Calculations on 4H-SnSe$_{2}$ with GW (G0W0 from PBE) yield a calculated minimum vertical band gap of 0.980 eV. In the lab, SnSe2 (phase not stated) shows a smallest direct gap of 1.97 eV (single crystal, 77 K, allowed direct transitions, n-type, optical absorption).
Calculations on cubic PbCsI$_{3}$ in Pm-3m with r2SCAN+D3(BJ) yield a calculated minimum vertical band gap of 1.577 eV.
With GGA-PBEsol, we obtain for orthorhombic SnSi$_{3}$C$_{4}$ in Pmm2 a calculated minimum vertical band gap of 1.199 eV.
Calculations on tetragonal ZrO$_{2}$ ((110)-plane biaxial strain: -2.4%) with HSE06@PBE yield a calculated minimum vertical band gap of 5.983 eV. When ZrO2 (tetragonal, P42/nmc) is measured, the smallest direct gap is 5.87 eV (film, nanostructure, 5 nm layers in Al2O3 nanolaminate, Al2O3 absorption subtracted, optical transmission and reflection).
Calculations on rhombohedral TiAl$_{2}$BaO$_{6}$ in R32 with r2SCAN+D3(BJ)-ATM yield a calculated minimum vertical band gap of 1.955 eV.
With GW (G0W0 from PBE), we obtain for 3R-MoSe$_{2}$ ((0001)-plane biaxial strain: -3%) a calculated minimum vertical band gap of 1.877 eV. In experiments on unstrained MoSe2 (2H, P63/mmc), the smallest direct gap is 1.69 eV (single crystal, 77 K, A exciton series limit, E perpendicular to c, exciton absorption series).
Calculations on monoclinic AlB$_{4}$N$_{3}$As$_{2}$ in Cm (same cell size and shape as AlB$_{4}$N$_{3}$P$_{2}$) with rev-vdW-DF2 yield a calculated minimum vertical band gap of 1.252 eV.
Calculations on rhombohedral AlGaO$_{3}$ in R3c with RPBE yield a calculated minimum vertical band gap of 4.129 eV. Measurements on AlGaO3 (alloy, R-3c) find a band gap of 6.45 eV (film, XPS energy-loss onset).